In the lab, BMo (Cmcm) shows a = 3.142, b = 8.496, c = 3.072 Å (on the paper's own axes). In the lab, unstrained BMo (β, Cmcm) shows a density of 8.4 g/cm³. Calculations on CrB-type BMo (+1.6% uniaxial strain parallel to [010]) with DFT-r2SCAN yield a lattice parameter along the a axis of 3.132 angstrom, a cell length b of 8.632 angstrom, a unit-cell parameter c of 3.069 angstrom, a mass per unit volume of 8.546 g/cm³, an average nearest-neighbor distance of 2.078 angstrom and a min. B–1NN distance of 1.843 angstrom.

With DFT-PBEsol, we obtain for Co4PtNi3 [C2/m] (-1.5% biaxial strain in the (100) plane) a lattice parameter along the a axis of 17.00 angstrom, a cell length b of 2.499 angstrom, a unit-cell parameter c of 4.239 angstrom, a mass per unit volume of 11.56 g/cm³, an average nearest-neighbor distance of 2.438 angstrom and a min. Pt–1NN distance of 2.460 angstrom.

In experiments on C10H6B2F4N4 (C2/m), a = 10.974, b = 9.604, c = 5.526 Å (295 K, X-ray diffraction, on the paper's own axes). With r2SCAN+D3(BJ), we obtain for C10H6B2F4N4 [C2/m] (at p = 2 GPa) a lattice parameter along the a axis of 10.63 angstrom, a cell length b of 9.147 angstrom, a unit-cell parameter c of 5.144 angstrom, a mass per unit volume of 1.915 g/cm³, an average nearest-neighbor distance of 1.218 angstrom and a min. H–1NN distance of 1.062 angstrom.

Calculations on Ti4C3O [R-3m] with DFT-r2SCAN yield a lattice parameter along the a axis of 3.063 angstrom, a unit-cell parameter c of 29.87 angstrom, a mass per unit volume of 4.997 g/cm³ and an average nearest-neighbor distance of 2.112 angstrom.

Calculations on CrMn6Ti5 [Immm] (at p = 5 GPa) with DFT-r2SCAN yield a lattice parameter along the a axis of 4.121 angstrom, a cell length b of 5.824 angstrom, a unit-cell parameter c of 12.32 angstrom, a mass per unit volume of 6.975 g/cm³, an average nearest-neighbor distance of 2.477 angstrom and a min. Mn–1NN distance of 2.447 angstrom.

With DFT-PBEsol, we obtain for CoFeMnPt [Imm2] (-1.2% uniaxial strain parallel to [100]) a lattice parameter along the a axis of 3.541 angstrom, a cell length b of 3.650 angstrom, a unit-cell parameter c of 7.311 angstrom, a mass per unit volume of 12.82 g/cm³, an average nearest-neighbor distance of 2.522 angstrom and a min. Co–1NN distance of 2.507 angstrom.

With r2SCAN+D3(BJ), we obtain for BaBi4Cu2 [Cmmm] (-0.8% isotropic strain within the (010) plane) a lattice parameter along the a axis of 4.581 angstrom, a cell length b of 18.36 angstrom, a unit-cell parameter c of 4.611 angstrom, a mass per unit volume of 9.419 g/cm³, an average nearest-neighbor distance of 2.847 angstrom and a min. Cu–1NN distance of 2.539 angstrom.

With r2SCAN+D3(BJ), we obtain for SnGeBi4Te8 [Cm] a lattice parameter along the a axis of 28.55 angstrom, a cell length b of 4.359 angstrom, a unit-cell parameter c of 7.557 angstrom, a mass per unit volume of 7.262 g/cm³, an average nearest-neighbor distance of 3.022 angstrom and a β angle of the conventional unit cell of 95.10 °.

Calculations on Cd2SeTe [P3m1] with DFT-HSE06 yield a lattice parameter along the a axis of 4.492 angstrom, a unit-cell parameter c of 7.350 angstrom, a mass per unit volume of 5.577 g/cm³ and an average nearest-neighbor distance of 2.708 angstrom.

With DFT-r2SCAN, we obtain for Al3Co3Nb2 [P4mm] (+1.5% uniaxial strain parallel to [110]) a lattice parameter along the a axis of 3.840 angstrom, a unit-cell parameter c of 7.449 angstrom, a mass per unit volume of 6.705 g/cm³, an average nearest-neighbor distance of 2.559 angstrom, a min. Co–1NN distance of 2.464 angstrom and a longest Co–neighbour distance in the first coordination sphere of 2.748 angstrom.

With DFT-HSE06, we obtain for Cl6PtRa [R-3m] a lattice parameter along the a axis of 9.702 angstrom, a unit-cell parameter c of 8.148 angstrom, a mass per unit volume of 4.754 g/cm³, an average nearest-neighbor distance of 2.440 angstrom, a min. Pt–1NN distance of 2.319 angstrom and a longest Pt–neighbour distance in the first coordination sphere of 2.319 angstrom.

With HSE06+D3, we obtain for C3H7PO2 [P-1] (at p = 1 GPa) a lattice parameter along the a axis of 5.583 angstrom, a cell length b of 6.496 angstrom, a unit-cell parameter c of 7.603 angstrom, a mass per unit volume of 1.404 g/cm³, an average nearest-neighbor distance of 1.201 angstrom and a min. H–1NN distance of 1.088 angstrom.